DFT results

InGaTe2 (space group I4/mcm) (+2.4% uniaxial strain parallel to [001]) was studied in PET-OMAD-S (machine-learned potential), where its volume equals 28.4 Å³ per atom.
CuInSn2O6 (space group Pmm2) (-1.2% uniaxial strain along [001]) was studied in MACE-MPA-0 (machine-learned potential), where its volume equals 14.5 Å³ per atom.
Nb2V2CN3 (space group Cm) (-3% uniaxial strain parallel to [001]) was studied in PET-OMAD-S (machine-learned potential), where its volume equals 9.6 Å³ per atom.
Au2AgSn (space group P-6m2) was studied in BLYP, where its volume equals 24.5 Å³ per atom.
LaZnSbO (space group P4/nmm) was studied in GGA-PBE, where its volume equals 21.8 Å³ per atom.
cadmium chloride (space group R-3m) was studied in PBE+D4, where its volume equals 25.1 Å³ per atom. Experiment gives it a volume of 24.94 Å³/atom (diffraction).
Mn3S2Se (space group I-4m2) (nonmagnetic calculation) was studied in revPBE, where its volume equals 17.0 Å³ per atom.
Within GGA-PBEsol, TaVRe (space group Imma) (+1% uniaxial strain parallel to [001]) is found to have a volume of 15.4 Å³ per atom.
Mg3Zn4S2Se5 (space group R3m) was studied in PET-OMAD-S (machine-learned potential), where its volume equals 22.9 Å³ per atom.
MnCoPd2 (space group Pmmm) was studied in GGA-PBE, where its volume equals 13.9 Å³ per atom.
Zn2SSe (space group P-4m2) (biaxially strained by -0.75% in the (110) plane) was studied in Stillinger-Weber (force field), where its volume equals 21.3 Å³ per atom.
CsO3Cl (space group Pmn21) (biaxially strained by +4.5% in the (100) plane) was studied in GGA-PBE, where its volume equals 22.5 Å³ per atom. In the lab, unstrained CsO3Cl (R3m) shows a volume of 19.67 Å³/atom (298 K, diffraction).
ScAlO3 (space group C2/m) was studied in rigid-ion Morse (force field), where its volume equals 10.9 Å³ per atom. In experiments on ScAlO3 (Pnma), the volume is 9.30 Å³/atom (293 K, diffraction).
MgCdZn2O4 (space group P4mm) was studied in PET-OMat-S (machine-learned potential) (remark: doubtful: it relaxed to a cell whose proportions differ from the given one's by over 8%), where its volume equals 16.3 Å³ per atom.
Within GGA-PBEsol, La2FeAlO6 (space group I4/m) is found to have a volume of 10.8 Å³ per atom.
InGaAl2Sb4 (space group Pm) was studied in PET-OMat-S (machine-learned potential), where its volume equals 31.7 Å³ per atom.
CdMnSe2 (space group Cm) (+2.25% uniaxial strain parallel to [001]) was studied in GGA-PBEsol, where its volume equals 26.0 Å³ per atom.
Within SevenNet-l3i5 (machine-learned potential), NiAuSn8 (space group C222) is found to have a volume of 24.8 Å³ per atom.
Within SevenNet-0 (machine-learned potential), Ga2Al3P3As2 (space group Cm) (-3% biaxial strain in the (100) plane) is found to have a volume of 21.1 Å³ per atom.
NbMnSi (space group P-62m) (biaxially strained by -3% in the (0001) plane) was studied in GGA-PBEsol, where its volume equals 13.2 Å³ per atom. In the lab, unstrained NbMnSi (P-62m) shows a volume of 14.07 Å³/atom (diffraction).
WMo3N4 (space group Imm2) (-3.6% uniaxial strain parallel to [001]) was studied in PET-MAD-S 1.6 (machine-learned potential), where its volume equals 9.9 Å³ per atom.
Within GGA-PBE, 18R-zinc sulfide (biaxially strained by +0.5% in the (0001) plane) is found to have a volume of 20.3 Å³ per atom. As measured, unstrained ZnS (P63mc) has a volume of 19.81 Å³/atom (diffraction).
Within GGA-PBE, IrCu (space group R-3m) is found to have a volume of 13.5 Å³ per atom.
Within r²SCAN, SnCO4 (space group C2/m) is found to have a volume of 13.2 Å³ per atom.